Calculated properties

Zn₂TlSb₂ (No. 108) / r²SCAN+rVV10 / density 7.45 g cm⁻³ / formation energy with respect to competing phases 40 meV atom⁻¹ / atomization energy per atom 2.28 eV per atom / DOS at the Fermi level 0.50 per eV per atom
MgZn₂O₃ (No. 36) / HSE06 hybrid DFT / calculated minimum direct band gap 3.41 eV / density 4.73 g cm⁻³ / formation energy with respect to competing phases 25 meV atom⁻¹; vs experimental value: MgZn2O3 (alloy, P63mc): band gap = 3.99 eV (film, optical transmission)
Li₃AsSe₄ (No. 121) / r²SCAN+rVV10 / K_0 30 GPa
NaSiB6 (Cmce), interstitial H / r²SCAN+rVV10, against HSE06's band edges / donor ionization energy ΔE_D from the conduction band edge 1.01 eV / acceptor level position above E_v 1.90 eV / min(E_T − E_V, E_C − E_T) for the deepest defect level 1.01 eV / E_f(H_i⁺, E_F = E_VBM) 0.55 eV
Ti₇V₂Sn₂C₈ (No. 164) / r2SCAN meta-GGA / formation energy from the elements -0.78 eV per atom
Na₃AsSe₃(3 0 1) surface (No. 198) / r²SCAN+rVV10 / surface energy σ 0.43 J m⁻²
In₈Ge₆O₂₁(BO₃)(PO₄) (No. 1), (1 0 -2) surface / r2SCAN meta-GGA / surface energy σ 1.11 J m⁻²
Cu₂VI₅ (No. 8) / revTPSS / calculated VBM–CBM gap 0.00 eV
KAg₂Au₃ (No. 65) / DFT-LDA / elastic shear modulus 37 GPa / elastic modulus 98 GPa
SrCa₃O₄ (No. 221) / r2SCAN meta-GGA / density 3.83 g cm⁻³ / formation energy with respect to competing phases 45 meV atom⁻¹ / atomization energy per atom 5.54 eV per atom
Ag₂₅Bi₃O₁₈ (No. 147) / r2SCAN meta-GGA / formation energy from the elements -0.35 eV per atom
Sr₂Zr₃N₅ (No. 166) / r2SCAN meta-GGA / surface energy of the most stable facet and termination 0.97 J m⁻² / work function Φ for the most stable facet and termination 1.67 eV